First-principles data

When the Cu7Ag2 (101) surface in I4/mmm, No. 139 (t_film = 10.9 Å) is calculated with vdW-DF3-opt1, the work function is 4.64 eV. When Pb2CdSe2Te in Immm is calculated with MACE-MPA-0 (machine-learned potential), the volume is 29.6 Å³/atom. We ran DFT (r2SCAN) on the CrRbI3 (100) surface in C2/m, No. 12 (t_film = 6.8 Å) and found that its magnetic moment is 0.80 μB/atom. When Ta substituting for Zr (8-fold site) in Mn5Si3-type Zr5Si3 in P63/mcm (1 in 20) is calculated with DFT (r2SCAN), the lattice constant a is 7.970 Å, the lattice constant c is 5.552 Å, the mean distance from the doped site to its 8 nearest neighbours is 2.772 Å and the change in volume per atom is -0.988 %. We ran DFT (r2SCAN) on a Sb dopant on a Sn site (Sb_Sn) in Sn3Y5 in P63/mcm, No. 193 (substituted fraction x = 1/12) and found that its substitution energy is -0.66 eV. We ran DFT (r2SCAN) on the Al4Ga2Ba (100) surface in Cmmm, No. 65 (t_film = 9.0 Å) and found that its surface energy is 0.74 J/m2. We ran r2SCAN+D4+SOC on the (100) surface of Al2BP2As in I-4m2 (3.6 Å film) and found that its theoretical smallest direct gap is 1.907 eV. When Cl substituting for S (next to 2 In and 1 Sc) in ScInS3 in Cc (1 in 18) is calculated with HSE06+D3(BJ) (remark: doubtful: it includes the strain energy of another functional's geometry), the substitution energy is 0.88 eV. We ran DFT (PBEsol) on Br substituting for B (site 4 of 4) in B3Si in Imma (1 in 48) and found that its substitution energy is 6.43 eV. We ran DFT (PBEsol) on AuCuBa2O4 in P4/mmm, No. 123 and found that its density of states within about 0.4 eV of the Fermi level is 0.688 states/eV per atom. When a freestanding sheet of PdPt3Se8 in R-3m, No. 166 (1 ML) is calculated with r2SCAN+D3(BJ)-ATM, the formation energy is -0.34 eV/atom. We ran DFT (r2SCAN) on a Ti dopant on a Hf site (Ti_Hf) (12-fold site) in a sheet of HfSTe (substituted fraction x = 1/12) and found that its work function is 5.03 eV. We ran DFT (PBEsol) on a Zr dopant on a Ta site (Zr_Ta) in Zn2Ta3N in P4132, No. 213 (substituted fraction x = 1/12) and found that its substitution energy is -0.27 eV. We ran hybrid DFT (HSE06) on a Mo dopant on a Zn site (Mo_Zn) (site 3 of 3) in tetragonal trizinc diphosphide (substituted fraction x = 1/24) and found that its theoretical widest gap near the Fermi level is 0.465 eV and its theoretical gap between filled and empty levels is 0.465 eV. Experiment gives undoped Zn3P2 (tetragonal, P42/nmc) a band gap of 1.5 eV (direct). We ran HISS on the (110) surface of Co4Ga3Al in P4/mmm (4.0 Å film) and found that its theoretical band gap is 0.00 eV. When a Hf dopant on a Ba site (Hf_Ba) in Ti2LaBaO6 in P4/mmm, No. 123 (substituted fraction x = 1/4) is calculated with r2SCAN+SOC (remark: doubtful: it includes the strain energy of another functional's geometry), the substitution energy is 5.10 eV. When a (0001) film of Ag3Cu (about 9 Å thick, with Zn for the outermost Ag) is calculated with TM, the work function is 4.53 eV. When a Br dopant on an O site (Br_O) (5-fold site) in LaFeO3 (lanthanum iron oxide) in Pnma, No. 62 (substituted fraction x = 1/24) is calculated with hybrid DFT (HSE06), the largest spin moment on one atom is 4.085 μB. When an Au dopant on a Li site (Au_Li) (site 2 of 2) in hexagonal dilithium peroxide in P63/mmc, No. 194 (2.78% Au substitution) is calculated with HSE03, the theoretical widest gap near the Fermi level is 3.906 eV and the theoretical gap between filled and empty levels is 3.906 eV. In experiments on undoped LiO (P63/mmc), the optical gap is 3.0 eV (powder, 295 K, UV/Vis diffuse reflectance). We ran hybrid DFT (HSE06) on the NiZrGe (10-10) surface in P63mc, No. 186 (t_film = 7.1 Å) and found that its work function is 4.63 eV. We ran hybrid DFT (HSE06) on a Re dopant on a Ca site (Re_Ca) in CaO (burnt lime) (substituted fraction x = 1/16) and found that its net spin moment of the cell is 1 μB and its largest spin moment on one atom is 0.926 μB. When AuLaS2 in C2/m, No. 12 is calculated with DFT (PBEsol), the volume is 27.1 Å³/atom. When a Hf dopant on a La site (Hf_La) in TaLaBa2O6 in C2/m, No. 12 (substituted fraction x = 1/4) is calculated with mTASK (remark: doubtful), the net spin moment of the cell is 1.001 μB. When the Al4Co2Ru3Ta (010) surface in Amm2, No. 38 (t_film = 4.2 Å) is calculated with DFT (r2SCAN) (remark: doubtful), the surface energy is 2.41 J/m2.